Simulation summary

HSE06 predicts that Au4ZnGe2 (P4/mmm) (on the lattice of Rh4ZnGe2) has a density of states within about 0.2 eV of the Fermi level of 0.216 states/eV per atom.
r2SCAN gives orthorhombic NbMoB2 (Amm2) a volume of 10.8 Å³ per atom.
r²SCAN+D3(BJ) gives tetragonal CdZn3Te4 (P-4m2) (-1.6% biaxial strain parallel to (001)) a mean electronic relative permittivity of 7.800 and a long-wavelength refractive index (mean over directions) of 2.793.
r2SCAN gives hexagonal HfZrGa (P63/mmc) a formation energy of -0.43 eV per atom.
r2SCAN predicts that YCuOSe (P4/nmm) (at 7.5 GPa) has a change in volume of -6.981 %.
r2SCAN gives monoclinic GaAlB2N4 (Cm) (-2.4% biaxial strain parallel to (100)) a volume of 8.0 Å³ per atom.
r2SCAN predicts that monoclinic NbV2Al3 (C2/m) has a formation energy of -0.30 eV per atom.
optB88-vdW predicts that orthorhombic SiO2 (C2221) has a volume of 14.3 Å³ per atom. In the lab, it shows a volume of 15.08 Å³/atom (diffraction).
r2SCAN predicts that β-ZnMoO4 has a mean distance from the Zn site to its 6 nearest neighbours of 2.106 Å.
PBEsol gives orthorhombic NaYSeTe (I212121) (ε_biax = +1.6% in the (001) plane, all other strains zero) (remark: doubtful: it relaxed to a cell whose proportions differ from the given one's by over 8%) an energy relative to the unstrained cell of 4.152 meV/atom and a mean in-plane stress, positive in tension of 1.267 GPa.
HSE06 predicts that orthorhombic K2PtSe2 (Immm) (shear strain of +1.5% between the [100] and [010] directions) has a calculated band gap of 1.99 eV.
rev-vdW-DF2 predicts that orthorhombic Mg2CdPd3Zn2 (Immm) (remark: doubtful: it includes the strain energy of another functional's geometry) has a formation energy of -0.51 eV per atom.
SCAN0 predicts that MgZnPbSnS4 (P2/m) (+1.2% uniaxial strain along [010]) has a calculated smallest direct gap of 1.484 eV.
PET-OMAD-S (machine-learned potential) predicts that rhombohedral In5N2PAs2 (R3m) has a bulk modulus of 72 GPa.
SevenNet-l3i5 (machine-learned potential) gives tetragonal LaZrTaO6 (P42nm) a bulk modulus of 174 GPa.
r²SCAN+SOC predicts that tetragonal Ca2La4PdPt5 (I4/mmm) (remark: doubtful: it includes the strain energy of another functional's geometry) has an energy of mixing from CaLa2Pd3 and CaLa2Pt3 in the P4/mmm structure of -4.857 meV/atom.
SevenNet-0 (machine-learned potential) predicts that cubic perovskite SrFeO3 (+3% biaxial strain parallel to (110)) (remark: without LO-TO splitting) has a highest zone-center phonon frequency of 475 cm⁻¹. Measurements on unstrained SrFeO3 (cubic perovskite, Pm-3m) find a highest zone-centre phonon of 559 cm⁻¹ (300 K, far-infrared ellipsometry).
MS-B86bl predicts that triclinic ZrAuF6 (P-1) (remark: doubtful: it includes the strain energy of another functional's geometry) has a formation energy of -2.35 eV per atom.
LDA gives trigonal Pd2Fe7 (P-31m) a net magnetic moment of 2.15 μB per atom.
SevenNet-0 (machine-learned potential) gives rhombohedral Na5Ga2 (R-3m) a formation energy of -0.02 eV per atom.
rMS-RPBEl predicts that MgZnTe2 (P-4m2) (4 + 4 superlattice) has a volume of 31.8 Å³ per atom.
r2SCAN predicts that monoclinic La4YSi2O12 (Cm) has a density of 5.612 g/cm³, a mean distance to the nearest neighbour of 2.052 Å, a lattice constant a of 12.60 Å, a lattice constant b of 5.755 Å, a lattice constant c of 7.650 Å and a β of the conventional cell of 107.8 °.
HSE06 predicts that orthorhombic Pt2B (Pnnm) has a density of states within about 0.2 eV of the Fermi level of 0.177 states/eV per atom.
HSE06 predicts that CdZn4Se4Te (Imm2) has a calculated band gap of 1.55 eV.